DFT results

Within PBEsol, the (001) surface of WGe2 in I4/mmm (16.4 Å film) is found to have a surface energy γ of 1.85 J m-2.

Within PET-MAD-S 1.6 (machine-learned potential), AlGa$_{3}$As$_{3}$Sb in Pmm2, #25 is found to have a cell volume per atom of 24.2 Å3/atom.

LiNbO3-type ZnSnO3 in R3c was studied in PBEsol, where its E$_{f}$ equals -1.63 eV/atom.

As measured, SnSSe (alloy, P-3m1) has a band gap of 1.59 eV (nanostructure, diffuse reflectance). A (110)-oriented surface of SnSSe in I4$_{1}$md, #109 (10.6 Å thin film) was studied in HSE06, where its calculated E$_{gap}$ equals 1.33 eV.

The (110) surface of cubic BaCl2 in Fm-3m (15.5 Å film) was studied in PBE, where its mean nearest-neighbour distance equals 3.126 angstrom, its separation of the film's two opposite outermost atomic planes equals 13.16 angstrom and its minimum interatomic distance equals 3.050 angstrom.

A (10$\bar{1}$1)-oriented surface of PtCu$_{4}$ in R$\bar{3}$m, #166 (9.0 Å thin film) was studied in MEAM (force field), where its surface energy γ equals 1.44 J m-2.

The (110) surface of HfTa2Mo2C5 in C2/m (5.9 Å film) was studied in PBE, where its mean nearest-neighbour distance equals 2.035 angstrom, its separation of the film's two opposite outermost atomic planes equals 5.116 angstrom and its minimum interatomic distance equals 1.884 angstrom.

Within PBEsol, the point defect $\mathrm{Ru_{Co}}$ in MoCoSi in F$\bar{4}$3m, #216 (25% Ru substitution) (remark: doubtful) is found to have a N(E) within ~0.4 eV of E$_{F}$ of 0.807 states/eV per atom.

Within rSCAN, TiCo$_{6}$Ge$_{6}$ in P6/mmm, #191 is found to have a calculated E$_{gap}$ of 0.00 eV.

Within PBE, CaCdZn$_{4}$Ge$_{2}$ in R$\bar{3}$m, #166 is found to have an a of 4.189 angstrom and a lattice parameter c of 32.02 angstrom.

The neutral point defect $\mathrm{H_{i}}$ in body-centered cubic W (32-atom simulation cell) was studied in PBEsol, where its N(E) within ~0.4 eV of E$_{F}$ equals 0.474 states/eV per atom.

Within RPBE, a sheet of In4Ga2Se3S3 (remark: doubtful) is found to have an E$_{vac}$ − E$_{VBM}$ of 5.91 eV.

The point defect $\mathrm{Zn_{Al}}$ (4-fold site) in Al$_{4}$GeO$_{8}$ in C2/m, #12 (12.5% Zn substitution) was studied in PBE, where its total magnetization of the cell equals 1 Bohr magnetons and its largest local magnetic moment (spin contribution) equals 0.192 Bohr magnetons.

In the lab, the (10-10) surface of ZnO (P63mc) shows an electron affinity of 4.6 eV ((10-10) face). The (10-10) surface of wurtzite ZnO in P63mc (11.2 Å film) was studied in PBEsol, where its electron affinity χ equals 4.95 eV.

A (010)-oriented surface of MgZnO$_{2}$ in Cmmm, #65 (11.8 Å thin film) was studied in rigid-ion Morse (force field), where its surface energy γ equals 2.92 J m-2.

InScGaN$_{3}$ in Cm, #8 was studied in LDA (remark: doubtful: it includes the strain energy of another functional's geometry), where its energy of mixing ΔE$_{mix}$ (reference states: InGa$_{2}$N$_{3}$ and InSc$_{2}$N$_{3}$, both in space group Cm) equals 65.14 meV atom⁻¹.

KFe2As2 in I4/mmm was studied in LDA, where its net magnetic moment μ equals 0.25 μ_B/atom.

Within PBEsol, the (010) surface of W2Mo3 in Fmmm (8.9 Å film) is found to have a mean nearest-neighbour distance of 2.652 angstrom, a separation of the film's two opposite outermost atomic planes of 6.539 angstrom and a minimum interatomic distance of 2.636 angstrom.

Within PBE, Nb$_{3}$W in Fm$\bar{3}$m, #225 is found to have a N(E) within ~0.4 eV of E$_{F}$ of 1.046 states/eV per atom, an ω$_{max}$(Γ) of the simulation cell of 228.2 cm^-1 and a ΔE$_{mix}$ vs. Im$\bar{3}$m Nb and Im$\bar{3}$m W of -27.03 meV atom⁻¹.

Within SevenNet-l3i5+D3(BJ) (machine-learned potential), a two-dimensional structure of BiSbSe$_{2}$Te in R$\bar{3}$m, #166 (1L nanosheet) is found to have a cleavage energy of 0.41 J m-2.

Within RPBE, a (100)-oriented surface of In$_{2}$TeS in Pmn2$_{1}$, #31 (8.4 Å thin film) is found to have an electron affinity χ of 4.40 eV.

Within PBE, TaCo$_{2}$Ag in Fm$\bar{3}$m, #225 is found to have a cell volume per atom of 13.7 Å3/atom.

NbMoSe$_{2}$Te$_{2}$ in P$\bar{6}$m2, #187 was studied in PBE+D3(BJ), where its c$_{44}$ equals 23.96 GPa and its isotropic Poisson ratio (VRH) equals 0.241.

Within PBE, a (11$\bar{2}$0)-oriented surface of Be in P6$_{3}$/mmc, #194 (10.2 Å thin film) is found to have a N(E) within ~0.2 eV of E$_{F}$ of 0.082 states/eV per atom.